Simulation summary

compound, symmetry, system, experiment, theory, remark, result
MgCaZn₃Te₅, "Imm2, no. 44", -, -, DFT-PBEsol, without LO-TO splitting, highest-frequency Γ mode without LO–TO splitting 288 1/cm
TiMoS₄, "R3m, no. 160", -2.4% strain applied along the [11̄00] axis, -, GFN1-xTB (tight binding), doubtful: it relaxed to a cell whose proportions differ from the given one's by over 8%, atomic volume 17.2 Å3/atom
Ti₃InB, "Pm3̄m, no. 221", -, -, r2SCAN+SOC, -, atomic volume 16.1 Å3/atom
Au₃AgBi₂, "I4/mmm, no. 139", -, -, optB88-vdW, -, D(E) averaged from about 0.2 eV below to about 0.2 eV above EF 0.443 states/eV per atom
Ba₄Sr₂Te₃S₃, "Cm, no. 8", -, -, TM, doubtful: it includes the strain energy of another functional's geometry, Ba₂SrS₃–Ba₂SrTe₃ mixing energy (P3̄m1 endmembers as reference) 57.97 meV atom⁻¹
Sc₂ZnGa, "Fm3̄m, no. 225", -, -, PET-OMat-S (machine-learned potential), -, atomic volume 18.8 Å3/atom
Ba₂SiF₈, "C2/m, no. 12", -, -, DFT-PBEsol, -, atomic volume 16.3 Å3/atom
Na₃HF₂, "Immm, no. 71", -, -, DFT-r2SCAN, -, conduction-band effective mass 0.71 m_0
SrCu₂O₃, "Cmmm, no. 65", -, -, CHGNet 0.3.0 (machine-learned potential), -, lowest ω_opt(Γ) (< 0 if imaginary) -32.93 1/cm
CsBaSrO₆I, "R3, no. 146", -, -, DFT-r2SCAN, doubtful, static relative permittivity 11.2
BNT, "Imm2, no. 44", -, "Bi0.5Na0.5TiO3 (rhombohedral perovskite, R3c): band gap 3.07 eV (powder, UV-vis absorption)", DD-RSH-CAM+SOC, -, computed minimum vertical band gap 4.475 eV
AgZr₆Al, "P4/mmm, no. 123", -, -, DFT-r2SCAN, -, atomic volume 21.1 Å3/atom
Sc₃NiAl₄, "Im3̄m, no. 229", -, -, DFT (LDA), -, E_form -0.36 eV atom⁻¹
Ir3InAl2, P4/mmm, -, -, DFT-r2SCAN, -, E_form -0.74 eV atom⁻¹
ruthenia, "P4₂/mnm, no. 136", applied [110]–[001] shear of +3.6%, -, revTPSS, -, D(E) averaged from about 0.2 eV below to about 0.2 eV above EF 0.549 states/eV per atom
Ga2AlNSb2, P3m1, -, -, optB88-vdW, -, atomic volume 23.8 Å3/atom